DFT (r2SCAN) predicts that KSnAs (P63mc) has a lattice parameter along the a axis of 4.141 Å and a c of 12.80 Å. Experimentally, it has a = 4.103, c = 12.845 Å.
PET-OMat-S (machine-learned potential) gives the (001) surface of CrMnAlSb (P21) (5.0 Å film) a surface energy σ of 0.82 J/m2.
PBE+D3(BJ) predicts that Bi2Sb2S3Te3 (Cm) has an atomic volume of 27.9 Å^3/atom.
DFT (PBE) predicts that the (110) facet of B2 RuSi (6.2 Å film) has a surface energy σ of 1.69 J/m2.
DFT-LDA predicts that ordered ZnSe0.25S0.25Te0.5 (P-42m, no. 111) (remark: doubtful: it includes the strain energy of another functional's geometry) has a mixing energy relative to Zn2SeTe and Zn2STe in the P-4m2 structure of 1.418 meV/atom.
DFT (PBEsol) predicts that the (11-20) facet of HfTa2O6 (P-3m1, no. 164) (3.6 Å film) has an average DOS within approximately ±0.2 eV of the Fermi level of 0.186 states/eV per atom.
DFT-LDA gives a neutral Sc-on-In antisite (site 2 of 2) in ordered Sc0.5In0.5N (P2/m, no. 10) (24-atom cell, from the pure elements) (remark: doubtful: it includes the strain energy of another functional's geometry) a defect formation energy of -4.42 eV.
hybrid DFT (HSE06) gives the (100) facet of ordered Sn0.5Ge0.5O2 (Cmmm, no. 65) (9.7 Å film) a calculated minimum direct band gap of 2.074 eV.